{"formula": "HfNbC2", "sg": "I4_1/amd, No. 141", "xc": "PET-OMAD-S (machine-learned potential)", "formation enthalpy [eV per atom]": -0.86}
{"formula": "AlAg", "sg": "P3m1, No. 156", "xc": "MACE-MPA-0 (machine-learned potential)", "formation enthalpy [eV per atom]": -0.04}
{"formula": "HfNbC", "sg": "R3m", "xc": "PET-MAD-S 1.6 (machine-learned potential)", "formation enthalpy [eV per atom]": -0.67}
{"formula": "β-cristobalite SiO2", "sg": "I-42d, No. 122", "lab value": "SiO2 (P3221): formation enthalpy = -910.6 kJ/mol, or -3.146 eV/atom (298.15 K, CODATA key value)", "xc": "r2SCAN", "remark": "doubtful: it includes the strain energy of another functional's geometry", "formation enthalpy [eV per atom]": -3.05}